Computed values

Formula; Space group; System; Theory; Volume per atom [Å3/atom]; experiment
Ti5Ir3; P4/mmm; -; vdW-DF-C09; 15; -
AlAsSiSe; P3m1; -; r2SCAN+D3(BJ); 24; -
rutile-type ruthenium dioxide; -; -; MACE-MPA-0 (machine-learned potential); 11; volume = 10.45 Å³/atom (diffraction)
CdZn2In2O6; R3m; -; Hartree-Fock; 14; -
CdPb4Te3Se2; C2/m; -; r²SCAN; 32; -
InLi2LaO4; P-3m1; -; rev-vdW-DF2; 16; -
InPtCd; F-43m; -; PBEsol; 21; -
SnIn2CdO6; R3; uniaxial strain ∥ [1-100]: +1.5%; LDA; 13; -
In4CuPd; P4/mmm; -; PBEsol; 21; -
lithium aluminate (LiAlO2); I-42d; -; r²SCAN; 10; LiAlO2 (P41212): volume = 10.52 Å³/atom (diffraction)
Pt4Cu; I4/mmm; -; optB88-vdW; 15; -
Cu2Sc2STe3; C2; +1.5% biaxial strain in the (100) plane; r2SCAN+D3(BJ); 23; -
AlCuBa2; R3m; -; LDA; 35; -
AlGaInSb3; P3m1; -; PBEsol; 31; -
zirconium disulfide (ZrS2); P6_3mc; -1.5% equibiaxial strain in (0001); rev-vdW-DF2; 22; -
BiInCdMg; Pmmm; -; vdW-DF-C09; 25; -
TaNbRh2Pt2Zn2; C222; -; HSE06; 15; -
Ga2PdRhTi2; P-6m2; -; TM; 15; -
InAu2Ca; Fm-3m; -; PBEsol; 21; -
ZnN; F-43m; -; PET-OMAD-S (machine-learned potential); 11; -
platinum ditelluride (PtTe2); P-3m1; -0.8% equibiaxial strain in (0001); HSE06; 25; unstrained PtTe2 (P-3m1): volume = 24.43 Å³/atom (diffraction)
Al2NP; Pmc2_1; -; PBEsol; 15; -
Al3In3NP5; P3m1; -; rMS-RPBEl; 22; -
ZnCdBe2Te4; P3m1; -; PBEsol; 26; -